Calculated properties

Cs3K4I [R-3m, no. 166] by DFT-r2SCAN → atomic volume 92.5 Å^3/atom
Na4BiGaO6 [C2, no. 5] by DFT-HSE06 → atomic volume 11.8 Å^3/atom
LaAlH6 [R-3m, no. 166] by DFT-r2SCAN → atomic volume 9.7 Å^3/atom
Sc2IrIn [Fm-3m, no. 225] by DFT-r2SCAN → atomic volume 19.1 Å^3/atom
Ca2Cu2Ga [Immm, no. 71] by DFT-r2SCAN → atomic volume 20.5 Å^3/atom
LiTiO(BO3) [Pnma, no. 62] by DFT-r2SCAN → atomic volume 9.5 Å^3/atom
CaCu2P2 [P-3m1, no. 164] by DFT-r2SCAN → atomic volume 17.3 Å^3/atom
Si6IBr2 [C2/m] by r²SCAN+D4 → atomic volume 25.6 Å^3/atom
KAu2P [P4/nmm, no. 129] by r²SCAN+rVV10 → atomic volume 24.5 Å^3/atom
Rb3TlF6 [I4/mmm] by DFT-r2SCAN → atomic volume 22.6 Å^3/atom; vs experiment: volume 20.11 Å³/atom (diffraction)
Mg2Pd4SnSi [R-3m] by DFT-r2SCAN → atomic volume 15.6 Å^3/atom
Pt12ZnGa3 [Im-3m] by DFT-PBEsol → atomic volume 14.7 Å^3/atom